DFT results

We ran GGA-PBE on FeSi-type RuSi (+1.5% uniaxial strain along [111]) and found that its elastic strain energy is 3.020 meV atom⁻¹ and its stress along the uniaxial loading direction (positive for tension) is 4.851 GPa.
We ran optB88-vdW on 3R-InSe and found that its volume per atom is 30.8 Å³/atom.
We ran r²SCAN on tetragonal Zr2Ta3C2N3 (No. 107) and found that its DOS within ~0.2 eV of EF is 0.321 states/eV per atom.
When Hg2Cd4Se3Te3 (P3m1) is calculated with PET-MAD-S 1.6 (machine-learned potential), the formation energy from the elements is -0.51 eV atom⁻¹.
When trigonal MgHgSe2 (No. 156) (-2.25% uniaxial strain along [1-100]) is calculated with r²SCAN, the lowest q = 0 optical phonon frequency ν_opt (minus sign if imaginary) is 32.61 cm-1.
When rhombohedral InAl4P5 (No. 160) (-1% uniaxial strain along [0001]) is calculated with GGA-PBEsol (remark: doubtful: the differences between the cells may be largely numerical noise or rounding), the CBM effective mass is 0.33 mₑ.
We ran GGA-PBEsol on HfGeSi4N8 (Pm) (+2.4% biaxial strain in the (001) plane) and found that its calculated E_gap is 2.88 eV.
When HfRhSiP (P4/nmm) is calculated with PET-OMAD-S (machine-learned potential), the lowest q = 0 optical phonon frequency ν_opt (minus sign if imaginary) is 35.79 cm-1.
We ran GGA-PBEsol on orthorhombic tridymite (SiO2) (No. 20) (-2.4% biaxial strain in the (100) plane, other dimensions held) and found that its calculated Eg (direct) is 5.643 eV. When unstrained SiO2 (P42/mnm) is measured, the optical gap is 8.75 eV (single crystal, 290 K, optical absorption threshold).
When rhombohedral Li8HfO6 (No. 148) is calculated with GGA-PBEsol, the formation energy from the elements is -2.31 eV atom⁻¹.
When Zn3S2Se (Cc) (-2.4% uniaxial strain along [100]) is calculated with LDA, the volume per atom is 19.2 Å³/atom.
We ran GGA-PBE on a 2D sheet of YCl3 (+1.5% biaxial strain in its plane) and found that its mean nearest-neighbour (NN) spacing is 2.665 Å, its distance between the outermost atomic planes is 2.988 Å, its shortest bond length from Cl to its first coordination sphere is 2.665 Å and its longest Cl–neighbour distance in the first coordination sphere is 2.665 Å.
We ran LDA on zincblende SiGe (at 4 GPa) and found that its volume per atom is 19.9 Å³/atom.
When MnP-type PtSi (-1.2% biaxial strain in the (001) plane) is calculated with PET-OMat-S (machine-learned potential), the elastic strain energy is 4.041 meV atom⁻¹ and the average of the two in-plane principal stresses (tension taken as positive) is -3.608 GPa.
We ran PBE+D3(BJ) on trigonal Ga4Se3S (No. 156) (+2% biaxial strain in the (0001) plane) and found that its volume per atom is 24.4 Å³/atom.
When rhombohedral ScInO3 (No. 161) is calculated with r²SCAN, the volume per atom is 12.3 Å³/atom.